* Li3As (lithium arsenide) (#225), neutral v(As) defect, Li-rich limit, 64-atom supercell: PBE (remark: doubtful) defect formation enthalpy ΔHf 1.1 eV
* ordered Ge2.5Si0.5N4 (#82), Bi(Ge) defect (site 2 of 2), 20% Bi doping: PBE lattice parameter along the a axis 7.027 Å, c-axis length 7.134 Å, average distance from the dopant site to its 4 nearest neighbors 2.127 Å, relative change in mean atomic volume 10.37 %
* Fe3AlH (iron aluminum hydride) (#221), neutral Al(Fe) defect, calculated in a cell of 40 atoms: RPBE DOS within ~0.4 eV of EF 0.755 states/eV per atom, spin polarisation near the Fermi level -65.37 %, M_tot per cell 43.86 μ_B, maximum local spin moment 2.113 μ_B
* Rh-Co compound RhCo (#194), (10-10) face, 9.1-Å-thick slab: WC (remark: doubtful: it includes the strain energy of another functional's geometry) surface energy σ 2.4 J m-2
* ZnS (zinc sulfide) (#156), neutral v(Zn) defect (site 8 of 8), calculated in a cell of 48 atoms: PBEsol+D3 (remark: doubtful: the moment doesn't fit the electron count, so bands are partly filled on this k-mesh) M_tot per cell 0.901 μ_B, maximum local spin moment 0.186 μ_B
* Sr2VTaO6 (strontium vanadium tantalum oxide) (#123): r2SCAN DOS within ~0.4 eV of EF 0.153 states/eV per atom, spin polarisation near the Fermi level 97.78 %, maximum local spin moment 1.771 μ_B
* Ir-Co compound IrCo3 (#187): PBEsol total magnetic moment per atom 1.2 Bohr magnetons per atom
* CuGaSTe (I212121), Cl substituting for S, 1 in 8: PET-OMat-S+D3(BJ) (machine-learned potential) ΔE_sub 0.6 eV
* Cd3Se2Te (Cmc21), (110) surface, 4.3 Å film: r2SCAN VBM depth below vacuum 6.0 eV
* BN (#187), 2D sheet, 3-layer-thick film: rev-vdW-DF2 theoretical Eg (direct) 4.515 eV [observed: BN (hexagonal (layered), P63/mmc): smallest direct gap 6.42 eV (film, 300 K, photocurrent excitation spectroscopy)]
* Bi4Sb2Te9 (C2/m), sheet, 1 layer: r²SCAN+D3(BJ) formation energy -0.2 eV/atom
* rutile GeO2(100) slab, 8.9-Å-thick slab: r2SCAN electron affinity 5.8 eV
* ordered SnS1.25Te0.25Se0.5 (#6): PBE+D3(BJ) V/N 25 Å3/atom
* Hf-Al compound Hf2Al3 (#43), (100) face, 9.5-Å-thick slab: LDA DOS within ~0.2 eV of EF 0.734 states/eV per atom
* WMo2 (Fmmm), (001) surface, 13.4 Å film: PET-MAD-S 1.6 (machine-learned potential) surface energy σ 3.0 J m-2
* H2CdO2 (P-3m1), neutral Li interstitial, 30-atom cell, from the pure elements: revTPSS (remark: doubtful: it includes the strain energy of another functional's geometry) defect formation enthalpy ΔHf -0.4 eV
* ordered Mg0.5Hg0.5S0.75Se0.25(11-20) slab (#160), 8.4-Å-thick slab: r2SCAN VBM depth below vacuum 6.3 eV
* PdNiGe2 (palladium nickel germanide) (#31), (100) face, 7.1-Å-thick slab: PBE DOS within ~0.4 eV of EF 0.496 states/eV per atom
* ordered In0.25Ga0.75N (#156), neutral v(N) defect (site 3 of 4), 32-atom cell, μi = μi(pure element): PBEsol defect formation enthalpy ΔHf 3.4 eV
* ScIn2N3 (scandium indium nitride) (#36), (100) face, 10.7-Å-thick slab: r2SCAN average nearest-neighbor distance ⟨dNN⟩ 2.095 Å, slab thickness between the outermost nuclei 8.762 Å, minimum distance between any two atoms 2.060 Å
* ordered Ga0.2Al0.8Sb (#160): LDA theoretical VBM–CBM gap 0.5 eV [observed: Ga0.2Al0.8Sb (alloy, F-43m): band gap 1.49 eV (300 K, cast ingot, p-type 8.6e17 to 2.8e18 cm-3, optical)]
* Ag2F (P-3m1), (10-10) surface, 12.5 Å film: PBEsol DOS within ~0.2 eV of EF 0.110 states/eV per atom
* ordered Sn0.5Ge0.5InO3 (#146): LAK (remark: doubtful: it includes the strain energy of another functional's geometry) formation energy -1.7 eV/atom
* Ti2CN(10-10) slab (#164), 7.8-Å-thick slab: PBE work function 3.0 eV